| Crystal | Space group | expt. | Theory | Remark | Result |
|---|---|---|---|---|---|
| PdCeHg | #189 | - | DFT-PBEsol | doubtful | magnetic moment 0.14 μB/atom |
| barium indate (Ba2In2O5) | #46 | optical gap 2.94 eV (at an unstated temperature, by diffuse reflectance spectroscopy, on a polycrystal) | HSE06@PBE | - | theoretical band gap E_g 2.09 eV |
| PdPtSi | #216 | - | DFT-PBE | - | enthalpy of formation -0.69 eV atom⁻¹ |
| gallium(II) sulfide (GaS) | #166 | GaS (P63/mmc): formation enthalpy -209.3 kJ/mol (298 K) | DFT (LDA) | - | enthalpy of formation -0.72 eV atom⁻¹ |